First-principles data

Compound & Symmetry & Case & observed & Functional & Remark & Highest zone-center phonon [cm-1] \\
\hline
Al2SeS & P-6m2 & - & - & PET-OMat-S+D3(BJ) (machine-learned potential) & without LO-TO splitting & 471 \\
AsSbSTe2 & Cm & - & - & PET-OMAD-S (machine-learned potential) & without LO-TO splitting & 244 \\
corderoite (Hg3S2Cl2) & I213 & - & - & PET-OMAD-S (machine-learned potential) & without LO-TO splitting & 316 \\
Fe2Co3Ni3 & P4mm & - & - & EAM (force field) & without LO-TO splitting & 310 \\
hafnium nitride (HfN) & P6$_{3}$/mmc & under 15 GPa & - & PET-OMAD-S (machine-learned potential) & without LO-TO splitting & 688 \\
SnCd$_{3}$In$_{2}$O$_{8}$ & Cm & - & - & SevenNet-0 (machine-learned potential) & without LO-TO splitting & 626 \\
phosphorus triiodide (PI$_{3}$) & - & 2D sheet & - & PET-MAD-S 1.6 (machine-learned potential) & without LO-TO splitting & 288 \\
copper indium diselenide (CuInSe$_{2}$) & P$\bar{4}$m2 & - & CuInSe2 (I-42d): highest zone-centre phonon = 212 cm⁻¹ (unpolarised far-infrared reflectivity) & PET-MAD-S 1.6 (machine-learned potential) & without LO-TO splitting & 205 \\
GeSiO$_{4}$ & Cmmm & ε$_{biax}$ = +2% in the (001) plane, all other strains zero & - & PET-OMat-S (machine-learned potential) & without LO-TO splitting & 794 \\
Na3As-type rubidium arsenide & - & +2% (0001) biaxial strain & - & MACE-MPA-0 (machine-learned potential) & without LO-TO splitting & 92 \\
BVC2 & P63mc & - & - & DFT-PBEsol & without LO-TO splitting & 783 \\
ZnSnTe$_{2}$ & P$\bar{4}$m2 & - & - & DFT (LDA) & without LO-TO splitting & 167 \\
Sn$_{6}$SSe$_{3}$Te$_{2}$ & P3m1 & - & - & DFT-PBEsol & without LO-TO splitting & 195 \\
3R-molybdenum disulfide & - & - & MoS2 (P63/mmc): highest zone-centre phonon = 470 cm⁻¹ (300 K, infrared reflectivity) & SevenNet-l3i5+D3(BJ) (machine-learned potential) & without LO-TO splitting & 460 \\
TiSc$_{3}$N$_{4}$ & Pm$\bar{3}$m & - & - & PET-MAD-S 1.6 (machine-learned potential) & without LO-TO splitting & 546 \\
Ga2TeSe & P-6m2 & +1.6% uniaxial strain along [1-100] & - & SevenNet-0+D3(BJ) (machine-learned potential) & without LO-TO splitting & 277 \\